First-principles data

Compound, Space group, Case, Functional, Remark, Result, measured
Pb3SiO6, R-3, -, hybrid DFT (HSE06), -, theoretical Eg 1.18 eV, -
Hf₂Zr₃TiN₆, "P6̄2m, hexagonal", -, PBEsol+SOC, -, density of states within about 0.4 eV of the Fermi energy 0.308 states/eV per atom, -
KLi2F3, Immm, -, hybrid DFT (HSE06), -, V/N 11.6 Å³ per atom, -
Sn, "I4/mmm, tetragonal", -, PET-MAD-S 1.6 (machine-learned potential), -, V/N 37.5 Å³ per atom, Sn (I41/amd): volume = 27.05 Å³/atom (diffraction)
LiTlC, "F4̄3m, cubic", -, MS2, -, theoretical Eg 0.00 eV, -
Ga₄SnSb₂Se, "I4̄2m, tetragonal", -, DFT-LDA, -, lowest q = 0 optical phonon frequency ν_opt (minus sign if imaginary) 53.51 cm^-1, -
SrP₃, "C2/m, monoclinic", -, hybrid DFT (HSE06), -, lowest q = 0 optical phonon frequency ν_opt (minus sign if imaginary) 76.19 cm^-1, -
ZrMo₂B₂, "I4/mmm, tetragonal", -, DFT (PBEsol), -, density ρ 7.990 g cm⁻³; mean distance to the closest neighbouring atom 2.195 Å; length of lattice vector a 3.562 Å; c 9.985 Å; mean Mo-site bond distance (CN = 8) 2.464 Å, -
TlSiS₃, "P3̄1m, trigonal", -, rVV10, -, theoretical Eg 0.00 eV, -
Cu₂Zn₃, "R3̄m, rhombohedral", -, hybrid DFT (HSE06), -, ΔHf -0.10 eV per atom, Cu2Zn3 (phase not stated): formation enthalpy = -16 kcal/mol (298 K)
MgTiGa₂, "P4/mmm, tetragonal", "[001] axis strained by +1.6%, remaining dimensions unchanged", DFT-LDA, -, "density of states within about 0.2 eV of the Fermi energy 0.392 states/eV per atom; mean Fermi speed 5.128 10⁵ m/s; E(ε) − E(0) 2.408 meV/atom; σ (uniaxial, tension positive) 2.958 GPa", -
PdIn₂, "I4/mcm, tetragonal", "under biaxial strain of +1.6% in the (100) plane, other dimensions fixed", DFT (PBEsol), -, E(ε) − E(0) 6.247 meV/atom; ⟨σ∥⟩ (tension positive) 2.951 GPa, -
CdLaYAl, "F4̄3m, cubic", -, PET-MAD-S 1.6 (machine-learned potential), -, G_VRH 26.80 GPa; Hill Young's modulus EH 69.38 GPa; C11 79.34 GPa; C12 44.67 GPa; C44 35.89 GPa; Voigt-Reuss-Hill Poisson ratio ν_VRH 0.294, -
Al₆As₅Sb, "P3m1, trigonal", -, DFT (r2SCAN), -, ΔHf -0.54 eV per atom, -
zinc-blende InP, -, -2.25% isotropic strain within the (110) plane, DFT (PBEsol), -, V/N 24.7 Å³ per atom, unstrained InP (F-43m): volume = 25.41 Å³/atom (diffraction)
HfSiC₂, "P3m1, trigonal", +0.5% uniaxial deformation along [0001], DFT (PBEsol), -, "E(ε) − E(0) 0.131 meV/atom; σ (uniaxial, tension positive) 0.758 GPa", -
MgCd4Te2S3, Cm, -, DFT (PBEsol), doubtful, direction-averaged optical dielectric constant 6.910; orientationally averaged refractive index in the long-wavelength limit 2.629, -
KNaPb2Br6, R3, -, optB88-vdW, -, hole effective mass mh* harmonically averaged over directions 0.571 m_0, -
La₂CoSn, "R3m, rhombohedral", +0.8% isotropic strain within the (112̄0) plane, DFT (PBEsol), without LO-TO splitting, highest Γ-point phonon frequency 191 cm^-1, -
MgAu₃, "I4/mmm, tetragonal", using the TiAu₃ cell parameters, DFT (r2SCAN), -, ρ(300 K) 5.7 micro-ohm cm, -
MoSTe, F-43m, -, DFT (r2SCAN), -, V/N 22.8 Å³ per atom, -
ordered GaP₀.₂₅As₀.₂₅Sb₀.₅, "Pmm2, orthorhombic", -, HSEsol, -, theoretical lowest direct bandgap 0.922 eV, -
ScAlO3, Pmn21, -, DFT (PBEsol), -, ΔHf -3.07 eV per atom, -
α-O, "C2/m, monoclinic", at a pressure of 1.5 GPa, sX-LDA, -, V/N 13.0 Å³ per atom, -